MACE-MPA-0+D3(BJ) (machine-learned potential) run on MgZnO2 (P3m1, #156) finished: bulk modulus = 135 GPa
optB88-vdW run on rock-salt indium nitride finished: bulk modulus = 161 GPa [lab value: bulk modulus 163 GPa (rock-salt, high-pressure phase, zero-pressure value, energy-dispersive XRD)]
PET-OMat-S (machine-learned potential) run on ErHf (P-6m2) finished: bulk modulus = 67 GPa
PET-MAD-S 1.6 (machine-learned potential) run on Au2Ga2S3Se (Pm, #6) finished: bulk modulus = 74 GPa
SevenNet-l3i5 (machine-learned potential) run on Ga2Ru (P4/mmm, #123) finished: bulk modulus = 132 GPa
PBE run on Ti3SiGe4 (P-43m, #215), lattice fixed to that of Sn3SiGe4 finished: bulk modulus = 36 GPa
PET-OMAD-S (machine-learned potential) run on B2Te5 (I4/m, #87) finished: bulk modulus = 30 GPa
LDA run on Sn2Ge3Si3 (P3m1, #156) finished: bulk modulus = 70 GPa
PBE run on scandium aluminate (R3c, #161) finished: bulk modulus = 178 GPa [lab value: ScAlO3 (Pnma): bulk modulus 218 GPa (isothermal equation of state from diffraction to 5.2 GPa)]
MACE-MPA-0 (machine-learned potential) run on Rb5Sr2As3 (I4/mmm, #139) finished: bulk modulus = 17 GPa
SevenNet-0 (machine-learned potential) run on W8CoPtSi2 (P422, #89) finished: bulk modulus = 269 GPa
r2SCAN run on Cu3Au-type TiPt3 finished: bulk modulus = 259 GPa